Within CHGNet 0.3.0 (machine-learned potential), orthorhombic Al4CO4 in Cmc21, #36 (under uniaxial strain of +2.25% in the [001] direction) is found to have a cell volume per atom of 13 Å³ per atom. In the lab, unstrained Al4CO4 (Cmc21) shows a volume of 12.46 Å³/atom (diffraction).
LaCu2SnGe in I4mm was studied in PET-OMat-S (machine-learned potential), where its cell volume per atom equals 20 Å³ per atom.
Within r²SCAN, tetragonal SrTiO3 in I4/mcm (-1% uniaxial strain along [100]) is found to have a cell volume per atom of 12 Å³ per atom. In the lab, unstrained SrTiO3 (I4/mcm) shows a volume of 11.84 Å³/atom (diffraction).
cubic La3YO (lanthanum yttrium oxide) in Pm-3m, #221 was studied in r²SCAN, where its cell volume per atom equals 28 Å³ per atom.
Within HSE, rhombohedral Pb3SnSTe3 in R3m, #160 (under uniaxial strain of -1% in the [0001] direction) is found to have a cell volume per atom of 32 Å³ per atom.
tetragonal HfV2Ga4 intermetallic in I4/mmm, #139 was studied in HSE, where its cell volume per atom equals 15 Å³ per atom.
Within GGA-PBEsol, RbAuSeTe2 in C2/c is found to have a cell volume per atom of 33 Å³ per atom.
Within LDA, trigonal As2Se3 in P-3m1, #164 (P = 2 GPa) is found to have a cell volume per atom of 21 Å³ per atom. Experimentally, As2Se3 (P21/c) at ambient pressure has a volume of 25.62 Å³/atom (diffraction).
Within HSE, hexagonal LaAuAs (lanthanum gold arsenide) in P63/mmc, #194 is found to have a cell volume per atom of 24 Å³ per atom.
MgPtIn in F-43m was studied in GGA-PBEsol, where its cell volume per atom equals 21 Å³ per atom.
Within PBEsol+D3, tetragonal Na2HgO2 (sodium mercury oxide) in I4/mmm, #139 (under uniaxial strain of -1.5% in the [100] direction) is found to have a cell volume per atom of 15 Å³ per atom. As measured, unstrained Na2HgO2 (I4/mmm) has a volume of 15.58 Å³/atom (diffraction).
tetragonal Y2ZrP3 (yttrium zirconium phosphide) in I4/mmm, #139 (under biaxial strain of -0.5% in the (001) plane) was studied in HSE, where its cell volume per atom equals 21 Å³ per atom.
trigonal NbMoGe2 (niobium molybdenum germanide) in P3m1, #156 was studied in PET-OMat-S (machine-learned potential), where its cell volume per atom equals 17 Å³ per atom.
trigonal InCdBiBr6 (indium cadmium bismuth bromide) in P312, #149 was studied in r2SCAN+SOC, where its cell volume per atom equals 36 Å³ per atom.
Within PET-MAD-S 1.6 (machine-learned potential), TiS2 in P42/mnm is found to have a cell volume per atom of 19 Å³ per atom. Experimentally, TiS2 (C2/m) has a volume of 39.12 Å³/atom (diffraction).
triclinic BaCaSeS in P1, #1 was studied in N12-SX, where its cell volume per atom equals 29 Å³ per atom.